Ti4VN4 in I4/m (compare: mixture) was studied in RPBE, where its volume in RPBE equals 10.50 Å³ per atom, its formation energy in RPBE equals -1.357 eV per atom and its largest moment on an atom in RPBE equals 0.08 μB.

YPt<sub>7</sub>Al<sub>4</sub> in I4/mmm, no. 139 (compare: mixture) was studied in RPBE, where its volume in RPBE equals 15.99 Å³ per atom and its formation energy in RPBE equals -1.003 eV per atom.

ThGaSi in I4<sub>1</sub>md, no. 109 (compare: mixture) was studied in RPBE, where its volume in RPBE equals 21.96 Å³ per atom and its formation energy in RPBE equals -0.570 eV per atom.

BaSO<sub>4</sub> in P6<sub>2</sub>22, no. 180 (compare: structure) was studied in RPBE, where its volume in RPBE equals 20.86 Å³ per atom and its formation energy in RPBE equals -2.065 eV per atom. Experiment gives BaSO4 (Pnma) a volume of 14.46 Å³/atom (diffraction) and a formation enthalpy of -1465 kJ/mol (298.15 K).

gamma-Si3N4 in Fd-3m (compare: structure) was studied in RPBE, where its volume in RPBE equals 8.57 Å³ per atom and its formation energy in RPBE equals -0.717 eV per atom. As measured, it has a formation enthalpy of -776 kJ/mol (powder, oxide melt drop solution calorimetry). As measured, Si3N4 (P63/m) has a volume of 10.39 Å³/atom (150 K, diffraction).

Within RPBE, Hf2Ti2Pd in I4/mmm (compare: mixture) is found to have a volume in RPBE of 19.20 Å³ per atom, a formation energy in RPBE of -0.247 eV per atom and a largest moment on an atom in RPBE of 0.68 μB.

BaRh2Si2 in I4/mmm (compare: structure) was studied in RPBE, where its volume in RPBE equals 21.34 Å³ per atom and its formation energy in RPBE equals -0.838 eV per atom.

Within RPBE, Ce2Fe6Be11 in R-3m (compare: mixture) is found to have a volume in RPBE of 11.29 Å³ per atom, a formation energy in RPBE of -0.090 eV per atom and a largest moment on an atom in RPBE of 1.63 μB.

Within RPBE, Ba3NiPd5 in P-3m1 (compare: mixture) is found to have a volume in RPBE of 22.30 Å³ per atom and a formation energy in RPBE of -0.462 eV per atom.

YFe<sub>10</sub>Ge<sub>2</sub> in Immm, no. 71 (compare: mixture) was studied in RPBE, where its volume in RPBE equals 13.57 Å³ per atom, its formation energy in RPBE equals -0.144 eV per atom and its largest moment on an atom in RPBE equals 2.57 μB.

Within RPBE, δ-YH2 in Fm-3m (compare: elements) is found to have a volume in RPBE of 12.03 Å³ per atom and a formation energy in RPBE of -0.622 eV per atom. In the lab, YH2 (Fm-3m) shows a volume of 12.02 Å³/atom (diffraction) and a formation enthalpy of -226 kJ/mol (from hydrogen-saturated metal and H2 gas, van't Hoff plot).

β-B<sub>2</sub>O<sub>3</sub> in Cmc2<sub>1</sub>, no. 36 (compare: structure) was studied in RPBE, where its volume in RPBE equals 7.84 Å³ per atom and its formation energy in RPBE equals -2.164 eV per atom. In the lab, B2O3 (P3121) shows a volume of 9.05 Å³/atom (diffraction). In the lab, B2O3 (hexagonal, P3121) shows a formation enthalpy of -1272.8 kJ/mol (298 K).